Computed values

Within DFT (PBEsol), BeHgZn2Te4 [Pm] is found to have a volume of 27.9 Å³/atom. Within SevenNet-l3i5+D3(BJ) (machine-learned potential), monoclinic ordered Hf$_{0.25}$Zr$_{0.5}$Ti$_{0.25}$O$_{2}$ [Pm] (under biaxial strain of +3% in the (001) plane) is found to have an energy relative to the unstrained cell of 10.15 meV/atom and a mean in-plane stress, positive in tension of 2.724 GPa. B3 ZnO was studied in DFT-LDA, where its shear modulus (Hill average) equals 39.70 GPa, its Young's modulus (Hill average) equals 109.9 GPa, its elastic constant C11 equals 183.8 GPa, its elastic constant C12 equals 145.5 GPa and its elastic constant C44 equals 64.40 GPa. When ZnO (P63mc) is measured, the Young's modulus is 125 GPa (ceramic, approximate, extrapolated to zero porosity, ultrasonic velocity). When ZnO (zincite, P63mc) is measured, the shear modulus is 44.2 GPa (polycrystal, 298 K, 99% dense, ultrasonic interferometry). Within PET-OMAD-S (machine-learned potential), CsAu [Pm-3m] is found to have a volume of 36.0 Å³/atom. Experimentally, it has a volume of 38.71 Å³/atom (diffraction). orthorhombic Na$_{6}$Cl$_{5}$I [Cmmm] ((001) biaxial strain, ε$_{∥}$ = +1.5%, ε$_{⊥}$ = 0) was studied in DFT (PBEsol) (remark: doubtful), where its hole mass (harmonic mean over directions) equals 1.311 m_e. Within DFT (PBE), ferberite (FeWO$_{4}$) (magnetic moments reversed on every other (001) plane) is found to have a volume of 11.2 Å³/atom. Experimentally, FeWO4 (P2/c) has a volume of 11.13 Å³/atom (diffraction). trigonal PbGe [P3m1] (same cell size and shape as SnGe) was studied in SCAN, where its calculated band gap equals 0.00 eV. trigonal Ge$_{2}$Sn [P$\bar{3}$m1] was studied in DFT (PBE), where its density equals 5.208 g/cm³, its mean distance to the nearest neighbour equals 2.591 Å, its lattice constant a equals 4.270 Å, its lattice constant c equals 10.66 Å and its mean distance from the Sn site to its 4 nearest neighbours equals 2.747 Å. Within DFT (PBE), BaSrHf2O6 [P4/mmm] is found to have a calculated band gap of 3.63 eV. Within TPSS, Rb2AgSbCl6 [Fm-3m] is found to have a volume of 31.0 Å³/atom. Within PBE+U, orthorhombic Ag$_{2}$Mn$_{2}$Si$_{2}$O$_{7}$ [Ama2] is found to have a lattice constant a of 14.02 Å, a lattice constant b of 9.931 Å and a lattice constant c of 5.240 Å. Within DFT (PBE), orthorhombic PtCuAl$_{4}$ [Cmmm] (at 12 GPa) is found to have a calculated band gap of 0.00 eV. Within MACE-MPA-0+D3(BJ) (machine-learned potential), orthorhombic Cd$_{3}$BeS$_{2}$Se$_{2}$ [Cmm2] is found to have a shear modulus (Hill average) of 19.20 GPa, a Young's modulus (Hill average) of 51.94 GPa, a Poisson's ratio (Hill average) of 0.353, a longitudinal speed of sound in a polycrystal of 4.094 km/s, a transverse speed of sound in a polycrystal of 1.952 km/s and an elastic Debye temperature of 228.5 K. Within DFT-LDA, a two-dimensional structure of MnBi$_{2}$Se$_{4}$ is found to have an ionization energy of 5.27 eV. cubic K$_{2}$SbNbO$_{6}$ [Fm$\bar{3}$m] was studied in MACE-MPA-0 (machine-learned potential), where its longitudinal speed of sound in a polycrystal equals 7.723 km/s, its transverse speed of sound in a polycrystal equals 4.698 km/s and its elastic Debye temperature equals 655.3 K. Within DFT (PBE), orthorhombic ordered Hf$_{0.75}$Zr$_{0.25}$N [Cmmm] is found to have a volume of 11.7 Å³/atom. Within DFT-LDA, a two-dimensional structure of ZrPtS$_{2}$Se$_{2}$ (+1.5% equibiaxial in-plane strain) is found to have an energy relative to the unstrained cell of 4.273 meV/atom and a mean in-plane stress, positive in tension of 1.292 N/m. MgSiN2 [P3m1] was studied in DFT (PBE) (remark: doubtful), where its hole mass (harmonic mean over directions) equals 0.966 m_e. tetragonal CoNi$_{3}$Ge$_{2}$Si$_{2}$ [P4mm] was studied in DFT (PBEsol), where its volume equals 12.0 Å³/atom. zinc-blende InSb [F-43m] was studied in DFT-LDA, where its bulk modulus equals 46 GPa. In experiments on it, the bulk modulus is 46 GPa (zincblende). Within DFT (PBE), orthorhombic ZnIn$_{2}$S$_{2}$Se$_{2}$ [Cmm2] is found to have a hole mass (harmonic mean over directions) of 0.332 m_e. Within DFT (PBEsol), monoclinic Ag$_{3}$Cu$_{2}$NiSn$_{2}$ [Pm] (under biaxial strain of +1.5% in the (001) plane) is found to have a volume of 16.0 Å³/atom. orthorhombic SnSi$_{2}$O$_{6}$ [C222] (under biaxial strain of +1.6% in the (001) plane) was studied in rigid-ion Morse (force field), where its energy relative to the unstrained cell equals 2.513 meV/atom and its mean in-plane stress, positive in tension equals 1.492 GPa. Within PBE0@PBE, tetragonal BaLiTeF [P4/nmm] (under biaxial strain of -2.4% in the (110) plane) is found to have a calculated band gap of 4.02 eV.